Simulation summary

We ran MACE-MPA-0 (machine-learned potential) on NiCoSi4 [R-3m] (at p = 2.5 GPa) and found that its volume is 13.0 Å³ per atom.
We ran MACE-MPA-0 (machine-learned potential) on Pd2RhFe [Fm-3m] and found that its volume is 14.9 Å³ per atom.
We ran DFT-LDA on Pt3Al7 [Im-3m] (-1% biaxial strain in the (110) plane) and found that its volume is 16.2 Å³ per atom.
When Sn2Si [Imm2] is calculated with GGA-PBE, the volume is 30.6 Å³ per atom.
When Hf2InSc2N5 [R-3m] (at p = 12 GPa) is calculated with CHGNet 0.3.0 (machine-learned potential), the volume is 11.7 Å³ per atom.
We ran PET-OMAD-S (machine-learned potential) on NiPtZr2 [Amm2] (+1.5% (001) biaxial strain) and found that its volume is 17.8 Å³ per atom.
When GeSi5 [C2/m] is calculated with PET-OMat-S (machine-learned potential), the volume is 20.9 Å³ per atom.
When Os [P63/mmc] (+1% biaxial strain in the (11-20) plane) is calculated with SevenNet-l3i5 (machine-learned potential), the volume is 14.5 Å³ per atom. Measurements on unstrained Os (P63/mmc) find a volume of 13.98 Å³/atom (diffraction).
We ran GGA-PBEsol on Ge2SnTiO6 [P4/mmm] and found that its volume is 12.1 Å³ per atom.
When Al3GaIn2N6 [P3m1] is calculated with PET-MAD-S 1.6 (machine-learned potential), the volume is 12.2 Å³ per atom.
When ZnCd5S3Se3 [P3m1] (-0.5% (0001) biaxial strain) is calculated with r²SCAN, the volume is 26.0 Å³ per atom.
When InZn2AgSe4 [I-42m] (at p = 0.5 GPa) is calculated with GGA-PBE, the volume is 25.9 Å³ per atom.
When Zr2CN [P3m1] is calculated with PET-OMAD-S (machine-learned potential), the volume is 12.3 Å³ per atom.
We ran GGA-PBE on B20 iron monosilicide (ε_[001] = -1%, uniaxial) and found that its volume is 10.9 Å³ per atom.
We ran r²SCAN on AlBNAs [R3m] and found that its volume is 12.9 Å³ per atom.
When karrooite (MgTi2O5) [Cmcm] (+1% biaxial strain in the (001) plane) is calculated with GFN1-xTB (tight binding), the volume is 10.1 Å³ per atom. When unstrained MgTi2O5 (Cmcm) is measured, the volume is 11.37 Å³/atom (diffraction).
When Sn3Ge2Si [Cm] (ε_[100] = -3.6%, uniaxial) is calculated with GFN1-xTB (tight binding), the volume is 27.4 Å³ per atom.
We ran EAM (force field) on WTa [Cmme] and found that its volume is 16.8 Å³ per atom.
We ran MACE-MPA-0 (machine-learned potential) on Ti2HfBa3O9 [Cmmm] and found that its volume is 13.7 Å³ per atom.
When TiTa5C3Si3 [Cm] (-2.25% (001) biaxial strain) is calculated with GGA-PBEsol, the volume is 13.3 Å³ per atom.
We ran PET-OMat-S (machine-learned potential) on Hf2TiRuN4 [Pmmm] and found that its volume is 10.8 Å³ per atom.
We ran SevenNet-0 (machine-learned potential) on C15 Mo2Hf (ε_[110] = -0.5%, uniaxial) and found that its volume is 18.2 Å³ per atom. Experiment gives unstrained Mo2Hf (Fd-3m) a volume of 17.93 Å³/atom (diffraction).
When ReFePt4Ga2 [R-3m] is calculated with PET-OMat-S (machine-learned potential), the volume is 15.2 Å³ per atom.
We ran GGA-PBEsol on Ni2CoW [Pmmm] (remark: not the ground state) and found that its volume is 11.6 Å³ per atom.
When ZrHfSi2 [P21/m] is calculated with WC, the volume is 17.1 Å³ per atom.
We ran GGA-PBEsol on SnTi2Ba3O9 [Cmm2] and found that its volume is 13.2 Å³ per atom.
When GaInAsSb [R3m] is calculated with GGA-PBEsol, the volume is 28.6 Å³ per atom.
When magnesium titanate [C2/m] (+4.5% (001) biaxial strain) is calculated with MACE-MPA-0+D3(BJ) (machine-learned potential), the volume is 11.1 Å³ per atom. Experiment gives unstrained MgTiO3 (R-3) a volume of 10.26 Å³/atom (diffraction).
We ran GGA-PBEsol on magnesium silicon arsenide [Pna21] and found that its volume is 23.5 Å³ per atom.
When ScLa3 [Imm2] is calculated with r²SCAN, the volume is 34.4 Å³ per atom.
When Zr2Pb2N3F3 [Pmmm] (at p = 15 GPa) is calculated with GGA-PBE, the volume is 13.9 Å³ per atom.
When TiZr3O8 [I-42m] is calculated with PBE+SOC, the volume is 11.3 Å³ per atom.